First-principles data

Within DFT (PBEsol), Na2Li3F5 (I4/mmm) is found to have a frequency of the lowest Γ-point optical mode (negative values denote imaginary frequencies) of -107.2 cm^-1 and an average electronic part of the relative permittivity of 1.980.
Within DFT (PBE), cubic nickel sulphide (NiS) (F-43m, cubic) is found to have an electronic DOS in a window of about ±0.4 eV centered on the Fermi energy of 1.046 states/eV per atom and a maximum zone-centre vibrational frequency of the computational cell of 332.2 cm^-1.
wurtzite carborundum (+0.5% biaxial strain in the (0001) plane) was studied in DFT (LDA), where its average volume per atom equals 10.2 Å³/atom. Experimentally, unstrained SiC (P63mc) has a volume of 10.34 Å³/atom (diffraction).
monoclinic InGa2Al3N6 (Cm, monoclinic) (+1.2% biaxial strain in the (010) plane) was studied in DFT (PBE), where its distance from Ga to its farthest first-shell neighbor equals 2.064 Å and its strain component in the direction normal to (010) equals -0.695 %.
Within vdW-DF-cx, Hf2S3Se (Cm) (remark: doubtful: the gap is so narrow that the bands may be inverted) is found to have a hole conductivity effective mass (directional harmonic mean) of 0.485 m_0.
Ag2CO3 (P21/m) was studied in DFT (r2SCAN), where its average volume per atom equals 12.5 Å³/atom. Experiment gives it a volume of 12.57 Å³/atom (diffraction).
monoclinic KCoSe2 (C2/c, monoclinic) was studied in DFT (PBE) (remark: not the ground state), where its electronic DOS in a window of about ±0.2 eV centered on the Fermi energy equals 0.685 states/eV per atom, its DOS spin polarization near E_F equals -10.56 % and its highest spin magnetic moment among all atomic sites equals 1.112 μ_B.
cubic indium metal (In) (Im-3m, cubic) was studied in vdW-DF-cx, where its theoretical E_g equals 0.00 eV. As measured, In (phase not stated) has a band gap of 0 eV (a metal, no gap).